Computed values

| Compound | Symmetry | System | Functional | Remark | Result | measured |
|---|---|---|---|---|---|---|
| MgHfSb | P4/nmm | - | LDA | - | atomic volume 21.7 Å^3/atom | - |
| ReCl2Br2 | Immm | neutral Cl-on-Br antisite (site 1 of 2), 30-atom cell | rVV10 | - | total magnetization of the cell 0.000 μB; largest on-site spin moment 0.858 μB | - |
| WNiAl | Cmmm | - | HSE06 | - | calculated bandgap 0.00 eV | - |
| VPdS2 | P-6m2 | (11-20) surface, 6.1 Å film | PBEsol | - | density of states N(E) averaged over approximately E_F ± 0.2 eV 0.650 states/eV per atom | - |
| LaTiO3 | R-3c | neutral oxygen self-interstitial, 30-atom host supercell, chemical potentials taken from the elemental phases | HSE06 | doubtful: it includes the strain energy of another functional's geometry | E_f -2.94 eV | - |
| Ge2Bi2Te5 | P1 | neutral Bi-on-Te antisite (site 5 of 10), 36-atom cell, from the pure elements | PBEsol | - | E_f 0.94 eV | - |
| Ag2SiSe3 | Cmc21 | (100) surface, 12.0 Å film | LAK | doubtful: it includes the strain energy of another functional's geometry | surface energy 0.19 J m-2 | - |
| Cu2BSe3 | Cmc21 | (100) surface, 5.5 Å film | PBEsol | - | surface energy 0.42 J m-2 | - |
| Ca2Sc2Sb2P | I4/mmm | neutral phosphorus-on-antimony antisite, 35-atom supercell | HSE06 | - | density of states N(E) averaged over approximately E_F ± 0.4 eV 0.433 states/eV per atom | - |
| Zr2TaSeS4Te | Cm | - | r2SCAN+D3(BJ) | - | density of states N(E) averaged over approximately E_F ± 0.4 eV 0.376 states/eV per atom; shear modulus (VRH average) 23.17 GPa; isotropic Young's modulus in the Voigt–Reuss–Hill (VRH) scheme 56.62 GPa; energy of mixing ΔE_mix (reference states: Zr2TaSe5Te and Zr2TaS5Te, both in space group Cm) -3.936 meV/atom; Poisson's ratio (Voigt–Reuss–Hill average) 0.222 | - |
| Ti6Bi2N | P-3m1 | (0001) surface, 14.4 Å film | HISS | - | density of states N(E) averaged over approximately E_F ± 0.2 eV 0.699 states/eV per atom | - |
| BaSrCo4O6 | C2/m | - | BEEF-vdW | - | magnetic moment 0.52 μB per atom | - |
| La2NiPtO6 | C2/m | gallium atom occupying a nickel lattice site, sublattice concentration 1/4 | PBEsol+DMFT | not the ground state | max. long-lived d moment (PM state) 1.808 μB; largest instantaneous d-shell magnetic moment 1.873 μB | - |
| FePd6Zn5 | C2/m | neutral Zn vacancy (next to 8 Pd and 4 Zn), 24-atom cell, from the pure elements | PET-OMat-S (machine-learned potential) | - | E_f 1.52 eV | - |
| hexagonal LaH3O3 | - | neutral oxygen vacancy, 28-atom supercell | r2SCAN | - | average nearest-neighbor outward relaxation at the defect site -0.991 angstrom; maximum host-atom displacement Δr_max 0.991 angstrom | - |
| TiWNi2Si2 | P21/m | (010) surface plane, 7.2 Å slab | HSE06 | - | vacuum work function 4.65 eV | - |
| Sr2Pt8Sb5P7 | P1 | - | TASK | doubtful | hole effective mass m_h* harmonically averaged over directions 0.332 m0 | - |
| CdHg4S5 | I-4 | - | BEEF-vdW | - | atomic volume 27.6 Å^3/atom | - |
| ThS2 | Fm-3m | (111) surface plane, 11.4 Å slab | HSE12s | - | calculated bandgap 3.39 eV | - |
| CrCoP | Pnma | - | PET-OMat-S (machine-learned potential) | - | atomic volume 11.2 Å^3/atom | - |
| Ba2MgB2O6 | R-3m | chlorine atom occupying an oxygen lattice site, sublattice concentration 1/24 | r2SCAN | - | total magnetization of the cell 1 μB; largest on-site spin moment 0.150 μB | - |
| Y3Ir7B2 | C2/m | - | MVS | - | density of states N(E) averaged over approximately E_F ± 0.4 eV 0.704 states/eV per atom | - |
| LiSc2NbO6 | R3 | W substituting for Nb, 1 in 4 | PBEsol+U | doubtful: differences from other cells or methods may come from unequal k-meshes, smearings or other settings | largest on-site spin moment 0.510 μB | - |
| Mo2P3 | C2/m | - | PBEsol | - | formation energy per atom -0.60 eV per atom | - |
| Sr6AuN | C2/m | - | r2SCAN | - | density of states N(E) averaged over approximately E_F ± 0.4 eV 0.722 states/eV per atom | - |
| β1-Cu3Al | Fm-3m | W substituting for Cu (next to 4 Al and 4 Cu), 1 in 24 | r2SCAN | - | density of states N(E) averaged over approximately E_F ± 0.4 eV 0.348 states/eV per atom | - |
| Gd2Ge2O7 | C2/m | neutral germanium vacancy, 33-atom supercell | r2SCAN | - | total magnetization of the cell 46 μB; largest on-site spin moment 6.751 μB | - |
| PdNi2Sn4 | C2/m | (001) surface plane, 10.1 Å slab | SG4 | doubtful: it includes the strain energy of another functional's geometry | surface energy 1.19 J m-2 | - |
| Hf5TiNi4Zn2 | I4/mmm | - | r2SCAN | - | formation energy per atom -0.31 eV per atom | - |
| rock-salt TmS | - | - | LDA | - | Fermi-surface average of v_F 0.311 10⁵ m/s; spin polarisation near the Fermi level -98.02 %; largest on-site spin moment 1.195 μB | ordered moment = 4 μB (powder, for Tm, 1.7 K, neutron diffraction) |
| Cs2LiCrBr6 | P-3m1 | (10-10) surface, 12.9 Å film | PBEsol | - | electron affinity (EA) 3.57 eV | - |
| Ca3Pt6B2Si | C2/m | neutral calcium vacancy (16-fold site), 36-atom supercell | N12 | - | density of states N(E) averaged over approximately E_F ± 0.4 eV 0.330 states/eV per atom | - |